First-principles data

* BaW₂₄Al₄B₂₄As₂ (P4̄2m): r2SCAN bulk modulus K 198 GPa
* Ni₂B (Fm3̄m): r2SCAN bulk modulus K 248 GPa; vs observed: Ni2B (I4/mcm): bulk modulus 236.8 GPa (powder, high-pressure X-ray diffraction)
* Na₄CaPbIn₂SeS₇ (Pm): r2SCAN bulk modulus K 46 GPa
* Cu2Ni4(TeO6)(TeO3)2 (P-1): r²SCAN+U bulk modulus K 65 GPa
* Fe₉Ni₁₆Hg₄Bi (P4/mmm): r2SCAN bulk modulus K 119 GPa
* KHfTa2N4 (P-3m1): PBEsol bulk modulus K 197 GPa
* CrSi (P4/nmm): r2SCAN bulk modulus K 229 GPa
* Co₄Pt₄Cu (C2/m): r2SCAN bulk modulus K 215 GPa
* ordered ScAs₀.₅P₀.₅ (Fd3̄m): r2SCAN bulk modulus K 97 GPa
* LiAl5As4S2 (Pmc21): r²SCAN+rVV10 bulk modulus K 64 GPa
* Ni₅Rh₂Ga (P4/mmm): r2SCAN bulk modulus K 219 GPa
* Ti₁₁Ta₇Sn₉C₁₂ (P31m): r2SCAN bulk modulus K 158 GPa
* AcRh₂Si₂ (I4/mmm): r2SCAN bulk modulus K 108 GPa
* Ce₂Hf₅N₉ (C2/m): r2SCAN bulk modulus K 203 GPa
* Na5Fe4(AsO4)5(SeO4) (I-4c2): r²SCAN+rVV10 bulk modulus K 101 GPa
* Zn₃IO₆ (R3): r2SCAN bulk modulus K 115 GPa